Simulation summary

When CsKPb₂F₆ in I4̄2m, #121 is calculated with DFT-r2SCAN, the volume per atom is 20.9 A^3/atom.
When Li₂MnCrO₄ in C2/c, #15 is calculated with r2SCAN+U, the volume per atom is 8.9 A^3/atom.
When trititanium tetranitride in I4/mmm, #139 is calculated with DFT-r2SCAN, the volume per atom is 10.3 A^3/atom.
We ran DFT-r2SCAN on EuAuSi in P6₃/mmc, #194 and found that its volume per atom is 23.0 A^3/atom.
We ran DFT-r2SCAN on alpha-anhydrous cadmium sulfate in Pmn2₁, #31 and found that its volume per atom is 12.2 A^3/atom. Experimentally, it has a volume of 12.12 Å³/atom (diffraction).
When Li₅V₂Mo₃O₁₀ in P1, #1 is calculated with r2SCAN+U+rVV10, the volume per atom is 9.5 A^3/atom.
When (NH₄)₂CsCr(O₂)₄ in I4̄2m, #121 is calculated with DFT-r2SCAN, the volume per atom is 10.2 A^3/atom. As measured, it has a volume of 10.12 Å³/atom (173 K, diffraction).
When montroydite (mercury monoxide) in Pnma, #62 is calculated with rev-vdW-DF2, the volume per atom is 17.0 A^3/atom. As measured, HgO (Pnma) has a volume of 16.07 Å³/atom (diffraction).
When TlCrF₃ in I4/mcm, #140 is calculated with DFT-r2SCAN, the volume per atom is 15.3 A^3/atom.
When CuO in P6222 is calculated with r2SCAN+rVV10, the volume per atom is 9.7 A^3/atom. Experiment gives CuO (C2/c) a volume of 10.13 Å³/atom (diffraction).
When DyPd₂Si in Pnma, #62 is calculated with DFT-PBE, the volume per atom is 17.7 A^3/atom.
We ran DFT-r2SCAN on Eu(HF2)F in P4/nmm and found that its volume per atom is 13.8 A^3/atom.
When Pd3P2S8 in P-3m1 is calculated with DFT-r2SCAN, the volume per atom is 24.3 A^3/atom. Experimentally, it has a volume of 22.54 Å³/atom (diffraction).
We ran r2SCAN+D4 on Pt5Te2Cl8 in C2/m and found that its volume per atom is 24.7 A^3/atom.
When TlFeF₄ in I4₁/a, #88 is calculated with DFT-PBE, the volume per atom is 19.4 A^3/atom.
We ran DFT-r2SCAN on MgNb₂Ni₃Sn₃ in I4̄m2, #119 and found that its volume per atom is 18.0 A^3/atom.
We ran rev-vdW-DF2 on LuThTeBr₅ in Pm, #6 and found that its volume per atom is 30.8 A^3/atom.
When Na2AgI4 in C2/m is calculated with DFT-r2SCAN, the volume per atom is 36.6 A^3/atom.
We ran DFT-PBE on CsAu₅Se₃ in Ibam, #72 and found that its volume per atom is 31.8 A^3/atom.
When CaV₂F₆ in Fddd, #70 is calculated with DFT-r2SCAN, the volume per atom is 13.5 A^3/atom.
We ran DFT-r2SCAN on CsYHgF6 in Pmmm and found that its volume per atom is 22.4 A^3/atom.
We ran r2SCAN+rVV10 on LaInS₂ in R3̄m, #166 and found that its volume per atom is 28.5 A^3/atom.
We ran DFT-PBE on Ba₂PdCl₂ in P3̄m1, #164 and found that its volume per atom is 34.7 A^3/atom.
When KPd₂F₅ in Imma, #74 is calculated with DFT-r2SCAN, the volume per atom is 15.6 A^3/atom.